Simulation summary

monoclinic NbW2Mo3 (C2/m) (+0.8% (010) biaxial strain) was studied in r²SCAN, where its N(E) within ~0.2 eV of EF equals 0.435 states/eV per atom, its E_strain equals 2.610 meV/atom and its direction-averaged in-plane stress σip (positive for tension) equals 3.286 GPa.
Ni2FeCo (Pmm2) was studied in PET-OMat-S (machine-learned potential), where its bulk elastic modulus equals 65 GPa.
Within PBEsol, CsCl-type TiOs (remark: without LO-TO splitting) is found to have an ω_max(Γ) of 234 cm-1.
BaSrZrTiO6 (Pmm2) (-1.5% uniaxial strain along [001]) was studied in rigid-ion Morse (force field) (remark: doubtful), where its volume equals 13.4 Å3/atom.
cubic Ir3Ge7 (Im-3m) (+0.5% [001] uniaxial strain) was studied in r²SCAN, where its theoretical density equals 10.89 g cm⁻³, its nearest-neighbor distance averaged over all atoms equals 2.541 Å, its shortest bond length from Ge to its first coordination sphere equals 2.497 Å, its maximum first-shell Ge–neighbour separation r_max equals 2.596 Å and its mean transverse strain ε_trans equals -0.127 %.
cubic ZrOSe (F-43m) (using the ZrOS cell parameters) was studied in PBEsol, where its calculated band gap equals 0.87 eV.
tetragonal KLiTe (P4/nmm) (+3% (001) biaxial strain, out-of-plane dimension fixed) was studied in r²SCAN+D3(BJ), where its me* equals 0.27 m_0.
Within PBEsol, trigonal HfMoN2 (P-3m1) (-4.5% (0001) biaxial strain, out-of-plane dimension fixed) is found to have a N(E) within ~0.2 eV of EF of 0.216 states/eV per atom and a mean Fermi velocity ⟨vF⟩ of 4.195 10⁵ m/s.
trigonal MgCd5Se3Te3 (P3m1) (+1% [0001] uniaxial strain) was studied in PBEsol, where its calculated lowest direct bandgap equals 0.253 eV.
ScHfCo4 (F-43m) was studied in PBEsol, where its ΔHf equals -0.39 eV per atom.
Within PBE, cubic Ir2Sb (Fm-3m) is found to have an elastic stiffness constant C44 of 50.54 GPa, a polycrystalline Poisson's ratio ν (Hill average) of 0.373, an aggregate compressional wave velocity VP of 4.336 km/s, a vt (polycrystal) of 1.948 km/s and an elastic-constant Debye temperature TD of 246.3 K.
Cd2AsCl (P3m1) was studied in LDA (remark: without LO-TO splitting), where its ω_max(Γ) equals 229 cm-1.
cubic ZnN2O6 (Pa-3) (-4.5% (110) biaxial strain) was studied in PBEsol, where its me* equals 7.57 m_0.
In the lab, ScAlO3 (Pnma) shows a volume of 9.30 Å³/atom (diffraction). Within MACE-MPA-0 (machine-learned potential), orthorhombic ScAlO3 (Imma) is found to have a volume of 9.7 Å3/atom.
Within SevenNet-0 (machine-learned potential), monoclinic Nb2CoInS2 (Pm) (+3% (001) biaxial strain, out-of-plane dimension fixed) is found to have an E_strain of 24.66 meV/atom and a direction-averaged in-plane stress σip (positive for tension) of 6.921 GPa.
Within PW91+SOC, tetragonal ordered AlAs0.5Sb0.5 (P-4m2) (+1% (001) biaxial strain) is found to have a calculated band gap of 0.56 eV.